DFT-r2SCAN gives Ta3Al2C (P4132) a shear modulus of 134 GPa and a Young's modulus of 334 GPa.
DFT-r2SCAN predicts that the lanthanum iron antimonide LaFe4Sb12 (Im-3, no. 204) has a shear modulus of 63 GPa and a Young's modulus of 146 GPa. When it is measured, the shear modulus is 57 GPa (skutterudite, 298 K, 99% dense) and the Young's modulus is 141 GPa (ultrasound and nanoindentation).
DFT-r2SCAN gives the Co-Ni compound Co3Ni5 (P2/m, no. 10) a shear modulus of 102 GPa and a Young's modulus of 265 GPa.
DFT-r2SCAN predicts that the hafnium zirconium carbide HfZr2C2 (C2/m, no. 12) has a shear modulus of 114 GPa and a Young's modulus of 279 GPa.
DFT-r2SCAN predicts that the Mg-Rh-Ag compound Mg6RhAg5 (Immm, no. 71) has a shear modulus of 30 GPa and a Young's modulus of 81 GPa.
DFT-r2SCAN gives the thallium manganese oxide Tl3MnO4 (P6_3, no. 173) a shear modulus of 8 GPa and a Young's modulus of 19 GPa.
DFT-r2SCAN predicts that Ag2InAlSe2S2 (C2, no. 5) has a shear modulus of 15 GPa and a Young's modulus of 42 GPa.
DFT-r2SCAN gives LuAuS2 (P63/mmc) a shear modulus of 15 GPa and a Young's modulus of 41 GPa.
r2SCAN+U gives BaGa2O(PO4)2 (C2, no. 5) a shear modulus of 37 GPa and a Young's modulus of 95 GPa.
r2SCAN+rVV10 gives ordered Hf0.5Ti0.5N (P4/mmm, no. 123) a shear modulus of 186 GPa and a Young's modulus of 459 GPa.
DFT-r2SCAN predicts that the Gd-Nb-Ru compound GdNbRu2 (Fm-3m, no. 225) has a shear modulus of 57 GPa and a Young's modulus of 155 GPa.
DFT-r2SCAN gives the lanthanum indium oxide La4In2O (I4/mmm, no. 139) a shear modulus of 27 GPa and a Young's modulus of 69 GPa.
DFT-r2SCAN gives the Sm-Cu-Ag compound SmCu4Ag (F-43m, no. 216) a shear modulus of 39 GPa and a Young's modulus of 106 GPa.
DFT-r2SCAN predicts that the magnesium vanadium sulfide MgV4S8 (F-43m, no. 216) has a shear modulus of 38 GPa and a Young's modulus of 97 GPa.
DFT-r2SCAN predicts that the chromium tin selenide Cr4SnSe8 (F-43m, no. 216) has a shear modulus of 24 GPa and a Young's modulus of 62 GPa.
DFT-r2SCAN gives monoclinic Cr3Se4 (C2/m, no. 12) a shear modulus of 36 GPa and a Young's modulus of 93 GPa.
r2SCAN+rVV10 gives the V-Ru-Os compound V5Ru2Os (I4/mmm, no. 139) a shear modulus of 124 GPa and a Young's modulus of 323 GPa.
DFT-r2SCAN gives BaSrZrNbO6 (F-43m, no. 216) a shear modulus of 92 GPa and a Young's modulus of 235 GPa.
DFT-r2SCAN predicts that ordered Mg0.75Zn0.25Te (I-42m, no. 121) has a shear modulus of 16 GPa and a Young's modulus of 41 GPa.
r2SCAN+rVV10 gives the strontium titanium nitride SrTiN2 (P4/nmm, no. 129) a shear modulus of 56 GPa and a Young's modulus of 147 GPa.
r2SCAN+rVV10 predicts that permingeatite (Cu3SbSe4) has a shear modulus of 23 GPa and a Young's modulus of 62 GPa. When it is measured, the shear modulus is 19 GPa (298 K) and the Young's modulus is 53 GPa (298 K).
r2SCAN+rVV10 gives Er2CTe (P63/mmc) a shear modulus of 68 GPa and a Young's modulus of 167 GPa.
r2SCAN+rVV10 gives Sc2In4O9 (P-3c1) a shear modulus of 73 GPa and a Young's modulus of 193 GPa.
r2SCAN+rVV10 predicts that ordered In0.5Al0.5N (Pna2_1, no. 33) has a shear modulus of 89 GPa and a Young's modulus of 228 GPa.
DFT-r2SCAN predicts that the Sr-Zn-Ga compound Sr3Zn2Ga3 (Cmcm, no. 63) has a shear modulus of 22 GPa and a Young's modulus of 54 GPa.
r2SCAN+rVV10 gives the cesium potassium selenide CsKSe3 (Cmc2_1, no. 36) a shear modulus of 10 GPa and a Young's modulus of 25 GPa.
DFT-r2SCAN gives Y3GaO (Pnma) a shear modulus of 34 GPa and a Young's modulus of 90 GPa.
DFT-r2SCAN predicts that the Mn-Fe-Ga compound MnFe4Ga (P-3m1, no. 164) has a shear modulus of 70 GPa and a Young's modulus of 176 GPa.
DFT-r2SCAN predicts that the lanthanum indium oxide LaInO (P4/nmm, no. 129) has a shear modulus of 18 GPa and a Young's modulus of 48 GPa.
DFT-r2SCAN predicts that ScHf4N5 (I4/m) has a shear modulus of 179 GPa and a Young's modulus of 439 GPa.
r2SCAN+rVV10 predicts that the potassium silver phosphide K3Ag3P2 (R-3m, no. 166) has a shear modulus of 14 GPa and a Young's modulus of 36 GPa.
r2SCAN+U gives GaCrSbO6 (P4_2nm, no. 102) a shear modulus of 98 GPa and a Young's modulus of 257 GPa.